First-principles data

Ta2NbN3 [P-3m1] by PW91 -> theoretical energy band gap 0.00 eV
HfTe5 [Cmcm], +2% biaxial strain in the (010) plane by HSEsol (remark: doubtful: the step to a band edge, which was taken from another method's bands, may not hold here) -> theoretical energy band gap 0.00 eV; vs observed: unstrained HfTe5 (Cmcm): band gap 0.03 eV (single crystal, Arrhenius fit of resistivity)
BiSbCl [Cm] by HSE06@PBE -> theoretical energy band gap 0.33 eV
In3GaAl4O12 [R3] by HSE06@PBE -> theoretical energy band gap 4.36 eV
BaCuPbO4 [I4mm] by LDA -> theoretical energy band gap 0.00 eV
rock-salt AgCl, +1.5% uniaxial strain along [110], other dimensions held by HSE06@PBE -> theoretical energy band gap 2.31 eV; vs observed: unstrained AgCl (Fm-3m): band gap 3.2 eV (298 K)
TiGeSi [Fdd2] by AM05 -> theoretical energy band gap 0.00 eV
zinc-blende GaAs [F-43m], +3% shear strain between [110] and [001] by LDA -> theoretical energy band gap 0.32 eV; vs observed: unstrained GaAs (cubic, F-43m): band gap 1.35 eV
GeZnSSe [P-6m2] by HSE06 -> theoretical energy band gap 0.00 eV
beta-cristobalite SiO2 [Fd-3m], +2% biaxial strain in the (110) plane by WC -> theoretical energy band gap 5.26 eV; vs observed: unstrained SiO2 (hexagonal, P3121): band gap 8.9 eV (direct)
HT-LiCoO2 by HSE06 -> theoretical energy band gap 4.18 eV
CaSn2ZnO4 [P4mm] by r2SCAN+rVV10 -> theoretical energy band gap 1.67 eV